First-principles data

rhombohedral MgGeO3 (magnesium metagermanate) [No. 155]; rigid-ion Morse (force field); bulk modulus B0: 197 GPa [experimental value: MgGeO3 (ilmenite, R-3): bulk modulus 187 GPa]
orthorhombic V6Cr5Ga [No. 71]; PBEsol; bulk modulus B0: 226 GPa